With r2SCAN+rVV10, we obtain for TlPb2BrCl6 in P2_1/c a mass density of 5.54 g cm⁻³, a formation energy ΔEcp relative to the most competing phases of 51 meV/atom and an atomisation energy per atom of 2.95 eV atom⁻¹. With DFT-r2SCAN, we obtain for CrVO4-type titanium(III) phosphate a largest atom-resolved magnetic moment of 0.66 μ_B, a net magnetization of 0.00 T and an energy gain of the FM state over the most stable alternative spin configuration of -38 meV per magnetic atom. With VASP (RPBE), we obtain for the Rh(111)-supported Ir3Rh overlayer (strain −1%) a d-band center relative to the Fermi level of -2.04 eV, a minimum site-exchange energy with the second layer of -0.02 eV, an OH adsorption energy relative to the scaling line of 0.10 eV, an oxygen reduction reaction (ORR) overpotential of 0.989 V and an overpotential for HER of 0.19 V. With DFT-r2SCAN, we obtain for YInSe2 in P6_3/mmc a magnetic moment of 0.00 μB/atom. With DFT-HSE06, we obtain for CuAlPo2 in I-42d a computed energy gap of 0.65 eV. Calculations on Rb4PbO4 in P-1 with DFT-HSE06 yield a computed Eg^dir of 3.15 eV. With DFT-r2SCAN, we obtain for the ZnSc2Ga2O7 (11-20) surface in R3m a γ_surf of 1.30 J/m2. Calculations on the (311) surface of Ba2PdSb in Fm-3m (another cut) with DFT-r2SCAN yield a γ_surf of 0.19 J/m2. With RPBE, we obtain for the NiAs-type platinum monobismuthide (11-20) surface a dissociative adsorption barrier of gas-phase H2O (RPBE) of 1.11 eV, a transition-state energy ETS for dissociative adsorption of H2O with the RPBE functional of 1.11 eV and a RPBE dissociative adsorption energy of H2O (adjacent fragments) of 0.45 eV. Calculations on the MgRh6As4 (10-11) surface in P-6m2 with learned potential, on a structure that it relaxed and DFT didn't yield a ΔE_ads of N* (MLFF energy, MLFF-optimised geometry) of 1.33 eV, a ΔE_ads of O* (MLFF energy, MLFF-optimised geometry) of 0.69 eV and a ΔE_ads(N*) − ΔE_ads(O*) (MLFF energies, MLFF-optimised structures) of 0.64 eV. With DFT-r2SCAN, we obtain for LuTa7Rh2 in P4/mmm a mass density of 15.49 g cm⁻³, a formation energy ΔEcp relative to the most competing phases of 41 meV/atom, an atomisation energy per atom of 7.40 eV atom⁻¹ and a density of states at the Fermi level of 0.87 per eV per atom. Calculations on ScNbN2Br2 in P2/c with r2SCAN+rVV10 yield a mass density of 4.47 g cm⁻³, a formation energy ΔEcp relative to the most competing phases of 31 meV/atom and an atomisation energy per atom of 5.54 eV atom⁻¹. Calculations on Tl2Sn2S3 in C2/c with r2SCAN+rVV10 yield a magnetic moment of 0.00 μB/atom. With derived from a search for surface states (r2SCAN), we obtain for chalcopyrite CuGaTe2 in I-42d a surface-to-bulk band gap ratio (semilocal DFT) of 100 %. With DFT-r2SCAN, we obtain for ZnGa2O4 in R3m an ion-clamped dielectric constant (r²SCAN) of 3.90. In experiments on ZnGa2O4 (Fd-3m), the electronic permittivity is 3.78 (single crystal, infrared ellipsometry). Calculations on CuGaSe2:Be ([Be] = 10^16 cm⁻³, growth temperature 950 °C, anion share 1, Cu share 1) with VASP (PBEsol with hybrid band edges) yield a log₁₀(p/cm⁻³) of 18.58, a log10(compensating charge concentration [cm^-3]) of 20.54 and a supersaturation expressed as a chemical potential difference of -1.23 eV.